DFT results

BaTeF6 (Pm) by r2SCAN → formation energy from the elements -3.0 eV/atom
hexagonal CsAu3 (P6/mmm) by r2SCAN → formation energy from the elements -0.2 eV/atom
hexagonal MgBeC (P63/mmc) by r2SCAN → formation energy from the elements 0.0 eV/atom
tetragonal TiPd2 (I4/mmm) by r2SCAN → formation energy from the elements -0.6 eV/atom
trigonal Zn14I2O21 (P-3) by r2SCAN → formation energy from the elements -1.2 eV/atom
monoclinic Li3InBr6 (C2/m) by r²SCAN+rVV10 → formation energy from the elements -1.4 eV/atom
trigonal YOF by HSE06 → formation energy from the elements -4.0 eV/atom [experiment: formation enthalpy = -4.266 eV/atom (powder, 298 K, oxide melt drop solution calorimetry)]
orthorhombic ScZr3Ni2 (Pmc21) by r2SCAN → formation energy from the elements -0.3 eV/atom
tetragonal Li2CN2 (I4/mmm) by HSE06+D3 → formation energy from the elements -0.7 eV/atom
BaZnSbP (Imm2) by r2SCAN → formation energy from the elements -0.8 eV/atom
monoclinic Li2CrO3 (C2/m) by r²SCAN+U → formation energy from the elements -2.2 eV/atom
SnTaS2 (P-6m2) by r2SCAN → formation energy from the elements -0.9 eV/atom
hexagonal BiF3 (P63/mmc) by PBEsol → formation energy from the elements -2.4 eV/atom [experiment: BiF3 (phase not stated): formation enthalpy = -887 kJ/mol, or -2.3 eV/atom (298 K)]
trigonal CsSnVO4 (P3m1) by r2SCAN → formation energy from the elements -2.2 eV/atom
hexagonal LaNiGe (P-6m2) by r2SCAN → formation energy from the elements -0.7 eV/atom
orthorhombic Ca2YOF5 (Imm2) by PBEsol → formation energy from the elements -3.9 eV/atom
tetragonal Pa2HfIn4 (P4/mbm) by r2SCAN → formation energy from the elements 0.0 eV/atom
rhombohedral Hf2TiCS2 (R-3m) by r2SCAN → formation energy from the elements -1.5 eV/atom
hexagonal PbClF (P-62m) by HSE06 → formation energy from the elements -1.8 eV/atom [experiment: PbClF (P4/nmm): formation enthalpy = -534.7 kJ/mol (298 K)]
cubic Cs2Sr2(CO3)3 (I213) by PBEsol → formation energy from the elements -2.2 eV/atom
orthorhombic ThPS (Imma) by r2SCAN → formation energy from the elements -1.8 eV/atom
cubic KSrGaH6 (F-43m) by r²SCAN+rVV10 → formation energy from the elements -0.3 eV/atom
cubic Ca2NiHg (Fm-3m) by r2SCAN → formation energy from the elements -0.2 eV/atom
NaSnI3 (Cm) by r²SCAN+rVV10 → formation energy from the elements -0.9 eV/atom
triclinic CuIn2Si2As5 (P1) by HSE06 → formation energy from the elements -0.2 eV/atom
monoclinic Na5Co2Al3O10 (C2/m) by r²SCAN+rVV10 → formation energy from the elements -2.4 eV/atom
monoclinic LiCaMgSiN3 (C2/m) by r2SCAN → formation energy from the elements -1.2 eV/atom
SrSbI (P4/nmm) by optB86b-vdW → formation energy from the elements -1.3 eV/atom
tetragonal ordered ThTe0.5Se0.5 (P4/mmm) by r2SCAN → formation energy from the elements -1.4 eV/atom
orthorhombic Na2TiN2 (Ibam) by r2SCAN → formation energy from the elements -0.9 eV/atom
YTi2O5F (P21/m) by r2SCAN → formation energy from the elements -3.6 eV/atom
orthorhombic TiBeB4 (Immm) by r2SCAN → formation energy from the elements -0.4 eV/atom